Calculated properties

r2SCAN run on PtTiSe3Te, As atom occupying a Te lattice site in a sheet, 25% As (remark: doubtful) finished: work function φ = 4.97 eV
PET-OMat-S (machine-learned potential) run on Sc2InGaN4 in R-3m, neutral Sc vacancy, 32-atom cell, from the pure elements finished: defect formation enthalpy ΔHf = 8.20 eV
PBE run on MgCNi3 in Pm-3m finished: lattice parameter a = 3.819 Å [experiment: a = 3.811 Å (cubic antiperovskite)]
PBE+D3(BJ) run on WNbSe3Te in P3m1, P atom occupying a Se lattice site (site 2 of 3), 1 in 12 (remark: doubtful: the average over energy may be far from the value at the Fermi level itself, and can even change the other way) finished: near-Fermi-level density of states (DOS, window half-width ≈ 0.4 eV) = 0.470 states/eV per atom
PBE+D3(BJ) run on SnZrSe4 in P2/m finished: volume per atom = 25.0 Å³ per atom
PBE run on TiTa in Pm-3m finished: near-Fermi-level density of states (DOS, window half-width ≈ 0.2 eV) = 2.070 states/eV per atom, average vF = 3.596 10⁵ m/s
PBE0@PBE run on CsCNS in Pnma, (100) facet, 11.9 Å film finished: electron affinity χ = 0.78 eV
MACE-MPA-0+D3(BJ) (machine-learned potential) run on claudetite (arsenic trioxide) finished: volume per atom = 16.5 Å³ per atom [experiment: volume = 15.41 Å³/atom (diffraction)]